DFT results

Ba₂CuO₂Cl (R-3m), +2% isotropic strain within the (0001) plane; PBEsol (remark: without LO-TO splitting); top zone-centre optical mode 645 1/cm
NaNbSe₂ (P6₃/mmc), +1.2% isotropic strain within the (0001) plane; PBEsol (remark: without LO-TO splitting); top zone-centre optical mode 310 1/cm
orthorhombic GeSe; rVV10 (remark: without LO-TO splitting); top zone-centre optical mode 209 1/cm [experiment: GeSe (gamma, hexagonal layered, P63mc): highest zone-centre phonon = 269 cm⁻¹ (Raman spectroscopy)]
WMoS₄ (P-6m2), under 1.5 GPa; GFN1-xTB (tight binding) (remark: without LO-TO splitting); top zone-centre optical mode 450 1/cm
SnBiSbS₄ (I-4m2); PET-OMAD-S+D3(BJ) (machine-learned potential) (remark: without LO-TO splitting); top zone-centre optical mode 246 1/cm
KNbO3 (P4mm); PBEsol (remark: without LO-TO splitting); top zone-centre optical mode 583 1/cm [experiment: KNbO3 (orthorhombic perovskite, Amm2): highest zone-centre phonon = 600 cm⁻¹ (ceramic, 300 K, Raman)]
PbO (Pmn21), +1.6% biaxial strain in the (010) plane, other dimensions held; rev-vdW-DF2 (remark: without LO-TO splitting); top zone-centre optical mode 414 1/cm
Sn3N4 (P31c); PBEsol (remark: without LO-TO splitting); top zone-centre optical mode 753 1/cm
MnPtNi₆ (Fm-3m); SevenNet-0 (machine-learned potential) (remark: without LO-TO splitting); top zone-centre optical mode 276 1/cm
LuAu₂B₂C (I4/mmm); PET-OMat-S (machine-learned potential) (remark: without LO-TO splitting); top zone-centre optical mode 1460 1/cm
wurtzite CdSe, uniaxial strain ε = +1% along [0001]; PET-OMat-S+D3(BJ) (machine-learned potential) (remark: without LO-TO splitting); top zone-centre optical mode 184 1/cm
InGaSSe (P3m1); PBE+D3(BJ) (remark: without LO-TO splitting); top zone-centre optical mode 304 1/cm
GaBPSb (R3m); PBEsol+D3(BJ) (remark: without LO-TO splitting); top zone-centre optical mode 714 1/cm
Ag₂Ge₂O₃ (R-3m), under 3 GPa; PET-OMAD-S (machine-learned potential) (remark: without LO-TO splitting); top zone-centre optical mode 688 1/cm
BN, 2D form, in-plane ε_xx = ε_yy = +2%; non-SCC DFTB+LJ (tight binding) (remark: without LO-TO splitting); top zone-centre optical mode 1241 1/cm
Pb2HfTiO6 (P4/mmm); PBE (remark: without LO-TO splitting); top zone-centre optical mode 771 1/cm
Ca2SbF (R-3m); PET-MAD-S 1.6 (machine-learned potential) (remark: without LO-TO splitting); top zone-centre optical mode 225 1/cm
TiGeO4 (Cmmm), +1.6% biaxial strain in the (001) plane; PBE (remark: without LO-TO splitting); top zone-centre optical mode 745 1/cm
TbCd₂Ga (Fm-3m); MACE-MPA-0 (machine-learned potential) (remark: without LO-TO splitting); top zone-centre optical mode 129 1/cm
tetragonal rutile SnO₂, +2.4% biaxial (110) strain at constant perpendicular cell length; PBE (remark: without LO-TO splitting); top zone-centre optical mode 660 1/cm [experiment: unstrained SnO2 (rutile, P42/mnm): highest zone-centre phonon = 782 cm⁻¹ (single crystal, B2g)]
InAlPAs (Pmm2), at 1 GPa; PBE (remark: without LO-TO splitting); top zone-centre optical mode 393 1/cm
In5GaAs6 (P-4m2), at 0.5 GPa; PBEsol (remark: without LO-TO splitting); top zone-centre optical mode 241 1/cm
SnPbSi₆ (R3m); LDA (remark: without LO-TO splitting); top zone-centre optical mode 450 1/cm
L10 FePd, under 10 GPa; r2SCAN (remark: without LO-TO splitting); top zone-centre optical mode 276 1/cm
Ga2AlAs2Sb (P3m1); LDA (remark: without LO-TO splitting); top zone-centre optical mode 338 1/cm
Pd₂Ni₂SiGe₃ (Pm); MACE-MPA-0 (machine-learned potential) (remark: without LO-TO splitting); top zone-centre optical mode 302 1/cm
diamond-cubic Ge (Fd-3m); GFN1-xTB (tight binding) (remark: without LO-TO splitting); top zone-centre optical mode 228 1/cm [experiment: highest zone-centre phonon = 300.6 cm⁻¹ (diamond, Raman)]
rhombohedral Sb (R-3m), under 1 GPa; PBE (remark: without LO-TO splitting); top zone-centre optical mode 142 1/cm [experiment: Sb (R-3m): highest zone-centre phonon = 150 cm⁻¹ (at room temperature, by Raman spectroscopy, on crystalline antimony of 99.999% purity)]
half-Heusler YNiBi; PET-OMAD-S (machine-learned potential) (remark: without LO-TO splitting); top zone-centre optical mode 186 1/cm
Sr₂PbSnO₆ (P4/mmm); SevenNet-l3i5 (machine-learned potential) (remark: without LO-TO splitting); top zone-centre optical mode 663 1/cm
cuprite (Cu₂O), uniaxial strain ε = +1.5% along [111]; PBE (remark: without LO-TO splitting); top zone-centre optical mode 617 1/cm [experiment: unstrained Cu2O (Pn-3m): highest zone-centre phonon = 79 meV, or 637 cm⁻¹ (Γ4- (Γ15-) mode)]
CaGe2 (P-3m1); PET-OMAD-S (machine-learned potential) (remark: without LO-TO splitting); top zone-centre optical mode 231 1/cm